DFT results

Al1 As3 Ga2 In3 P3 (Cm) was studied in HSE06@PBE, where its computed smallest direct gap equals 0.943 eV.
Ba1 Bi1 Cl1 O2 (Cmcm) was studied in PBEsol+D3(BJ), where its computed smallest direct gap equals 3.307 eV. When it is measured, the band gap is 3.71 eV (powder, UV-vis diffuse reflectance).
Within HSE06@PBE, Ga1 In1 S3(11-20) surface (R3c) (12.7 Å thick) (remark: doubtful: the cells may differ in a second way, such as a distortion that only some of them made, so their differences needn't come from the stated change) is found to have a computed smallest direct gap of 2.411 eV. As measured, bulk Ga1 In1 S3 (P61) has a band gap of 2.73 eV (imaging spectroscopic ellipsometry).
Within HSE, the (100) surface of θ-Al2O3 (C2/m) (11.6 Å film) is found to have a computed smallest direct gap of 6.107 eV. In the lab, bulk Al2O3 (R-3c) shows a band gap of 9.0 eV.
Within GGA-PBE, Bi1 Na1 Te2(11-20) surface (R-3m) (9.0 Å thick) is found to have a computed smallest direct gap of 1.248 eV.
Within HSE, a two-dimensional crystal of rhombohedral WS2 (number of layers: 5) is found to have a computed smallest direct gap of 2.159 eV. Experiment gives bulk WS2 (3R, R3m) a smallest direct gap of 2.06 eV (77 K, A exciton transition energy, exciton binding not added).
Within r²SCAN+rVV10, Ga4 S3 Se1 (Cm) is found to have a computed smallest direct gap of 1.815 eV.
alpha-Ga2O3(10-11) surface (R-3c) (4.1 Å thick) was studied in HSE06@PBE, where its computed smallest direct gap equals 4.066 eV. As measured, bulk Ga2O3 (α (corundum), R-3c) has a smallest direct gap of 5.3 eV.
Within revPBE+D3(BJ), Ca1 Cl1 P1 Sr1(110) surface (P4/mmm) (6.1 Å thick) is found to have a computed smallest direct gap of 1.519 eV.
Within PBE+D3(BJ), a sheet of SnGeSb4Te8 (Cm) (1 layer) is found to have a computed smallest direct gap of 0.400 eV.
Within HSE06@PBE, InGaAlAs3 (Cm) is found to have a computed smallest direct gap of 1.027 eV.
Within HSE06@PBE, C1 Cs1 N1 S1(100) surface (Pnma) (7.9 Å thick) is found to have a computed smallest direct gap of 5.096 eV.
Within HSE06@PBE, the (110) surface of CsKF2 (P4/mmm) (5.8 Å film) is found to have a computed smallest direct gap of 6.157 eV.
Within HSE03, a sheet of I-Cu2WS4 (I-42m) (1 layer) is found to have a computed smallest direct gap of 2.719 eV.
Within r²SCAN, B3 AlP(110) surface (11.6 Å thick) is found to have a computed smallest direct gap of 2.010 eV. When bulk AlP (zincblende, F-43m) is measured, the smallest direct gap is 3.63 eV (at zone centre, extrapolated to 0 K).
Cd1 P1 Se3 (R-3) was studied in rev-vdW-DF2, where its computed smallest direct gap equals 1.247 eV.
Within PBE+D3(BJ), 2H-GaSb(10-10) surface (7.5 Å thick) is found to have a computed smallest direct gap of 0.781 eV. When GaSb (P63mc) is measured, the band gap is 0.84 eV (nanostructure, monochromated valence EELS onset).
Within HSE06+D3(BJ), cubic Ag2O(111) surface (Pn-3m) (8.2 Å thick) is found to have a computed smallest direct gap of 1.569 eV. When bulk Ag2O (Pn-3m) is measured, the band gap is 1.35 eV (approximate).
Ge1 N2 Zn1(010) surface (P21/c) (12.7 Å thick) was studied in r²SCAN, where its computed smallest direct gap equals 1.809 eV. In experiments on bulk Ge1 N2 Zn1 (Pna21), the band gap is 3.2 eV.
Al1 Ga1 N2(11-20) surface (P3m1) (4.8 Å thick) was studied in HSE06@PBE, where its computed smallest direct gap equals 2.716 eV.
Al1 Ga1 N6 Sc4(010) surface (C2/m) (9.2 Å thick) was studied in vdW-DF-cx, where its computed smallest direct gap equals 1.189 eV.
Within HSE06@PBE, a two-dimensional crystal of Mo1 Se1 Te1 (R3m) (number of layers: 3) is found to have a computed smallest direct gap of 0.786 eV.
The (11-20) surface of InAlN2 (P3m1) (6.7 Å film) was studied in HSE06@PBE, where its computed smallest direct gap equals 2.073 eV. Experimentally, Al0.5In0.5N (alloy, wurtzite, P63mc) has an optical gap of 2.56 eV (film, sputtered on sapphire, degenerate n-type 10^20-10^21 cm-3, Burstein-Moss shifted).
Ge2 Sn1 Te3(010) surface (Cm) (8.6 Å thick) was studied in HSE06@PBE, where its computed smallest direct gap equals 1.023 eV.